{"formula": "cinnabar-type HgSe", "sg": "P3₁21", "xc": "HSE06", "calculated minimum direct band gap [eV]": 1.53, "experimental value": "HgSe (F-43m): band gap = 0.0 eV (zero-gap material)"}
{"formula": "TiTaB₂", "sg": "P2₁/m", "xc": "r2SCAN", "volume [A^3/atom]": 10.9}
{"formula": "AcAlO₃(110) slab", "sg": "Pm-3m", "xc": "r2SCAN", "surface energy per unit area [J/m2]": 1.67}
{"formula": "V₂O₅", "sg": "Cc", "xc": "r2SCAN+U", "remark": "without LO-TO splitting", "highest phonon wavenumber at q = 0 (without LO–TO splitting) [1/cm]": 1080, "experimental value": "V2O5 (Pmmn): highest zone-centre phonon = 992 cm⁻¹ (Raman spectroscopy)"}
{"formula": "B₂P₂O₇F₂", "sg": "P1", "xc": "r2SCAN", "bulk modulus [GPa]": 34}
{"formula": "V2WO6", "sg": "P42/mnm", "xc": "r2SCAN+U", "calculated minimum direct band gap [eV]": 0.98, "calculated fundamental gap including spin–orbit effects [eV]": 0.96}
{"formula": "W₂MoTc", "sg": "Fm-3m", "xc": "PBEsol", "modulus of rigidity [GPa]": 141, "modulus of elasticity [GPa]": 368}
{"formula": "K₇GaSbP", "sg": "C2/m", "xc": "r2SCAN", "calculated VBM–CBM gap [eV]": 0.00}
{"formula": "stannite Cu₂ZnSiTe₄(001) slab", "xc": "r2SCAN", "remark": "may be polar", "surface energy per unit area [J/m2]": 0.91}
{"formula": "CoOs₂As₄P₂", "sg": "P-1", "xc": "HSE06", "calculated VBM–CBM gap [eV]": 1.04}
{"formula": "Ge7Se", "sg": "Cmcm", "xc": "r2SCAN+rVV10", "phonon MFP at 50% of cumulative κL at 300 K from the Boltzmann transport equation with r2SCAN [nm]": 51.2, "4ph scattering rate Γ_4ph normalised by the total rate for heat-carrying modes at 300 K (BTE with r2SCAN force constants) [%]": 14.5}
{"formula": "V₄CP₃", "sg": "P6₃/mmc", "xc": "PBEsol", "logarithmic average phonon frequency ω_log [meV]": 35.2, "electron–phonon coupling constant times mean square phonon energy [meV²]": 419}
{"formula": "Ti₃Te₂", "sg": "I4/mmm", "xc": "PBEsol", "bulk modulus [GPa]": 52}
{"formula": "Tl₂ZrSe₃", "sg": "P2₁/m", "xc": "r2SCAN", "mass density [g cm⁻³]": 7.07, "formation energy with respect to competing phases [meV/atom]": -16, "atomization energy per atom [eV/atom]": 3.97}
{"formula": "Li₃Ag₂Zn₄", "sg": "P-3m1", "xc": "r2SCAN", "volume [A^3/atom]": 14.7}
{"formula": "C1b MgAgAs", "xc": "r2SCAN", "bulk modulus [GPa]": 75}
{"formula": "Ni2(AsO4)F", "sg": "Cc", "case": "temperature: 300", "xc": "r2SCAN+U", "four-phonon contribution to the total scattering rate of heat-carrying phonons at 300 K (BTE, r2SCAN+U) [%]": 6.4, "MFP above which phonons contribute half of κL at 300 K from the Boltzmann transport equation with r²SCAN+U [nm]": 55.0}
{"formula": "Sr₂Ga₂O₅", "sg": "Pbca", "xc": "HSE06", "volume [A^3/atom]": 14.4}
{"formula": "Cs₄Na₄Sb(110) slab", "sg": "I4/m", "xc": "r2SCAN", "surface energy per unit area [J/m2]": 0.08}
{"formula": "In₇SnO₁₂", "sg": "R-3", "xc": "r2SCAN", "formation energy [eV/atom]": -1.78}
{"formula": "MgBe₂N₂", "sg": "P-3m1", "xc": "a fit to the RPA's screening (on r2SCAN's bands)", "inverse screening length μ [Å⁻¹]": 1.46}
{"formula": "Ti2Al2C", "sg": "P-3m1", "xc": "r2SCAN+D4", "volume [A^3/atom]": 14.1}
{"formula": "PdZn₅(21-30) slab", "sg": "P-62m", "xc": "r2SCAN", "surface energy per unit area [J/m2]": 1.00}
{"formula": "AgAlP2S6", "sg": "Pbca", "xc": "r2SCAN with the gap of HSE06, with independent particles", "largest principal refractive index in the long-wavelength limit": 2.42, "oscillator energy in the single-oscillator model of refractive index dispersion [eV]": 6.6}
{"formula": "Fe₂CoNi(211) slab", "sg": "Fm-3m", "xc": "r2SCAN", "surface energy per unit area [J/m2]": 2.41}
{"formula": "CaFe2O4-type CaGa₂O₄", "xc": "r2SCAN", "bulk modulus [GPa]": 190}
{"formula": "C15 TaV₂(331) slab", "xc": "r2SCAN+rVV10", "surface energy per unit area [J/m2]": 3.29}
{"formula": "ordered Ga₀.₂₅Al₀.₇₅N", "sg": "P6₃mc", "xc": "HSE06", "formation energy [eV/atom]": -1.27}
{"formula": "Ta3N", "sg": "R-3c", "case": "(11-26) surface", "xc": "r2SCAN", "vacuum work function [eV]": 3.91}
{"formula": "Mg₅Tl₂Ga(112) slab", "sg": "I4/mcm", "xc": "r2SCAN", "vacuum work function [eV]": 3.80}
{"formula": "C14 SrMg₂", "xc": "r2SCAN", "magnetic moment [μB/atom]": 0.00}
{"formula": "Sr₂AlTaO₆", "sg": "R-3m", "xc": "HSE06", "magnetic moment [μB/atom]": 0.00}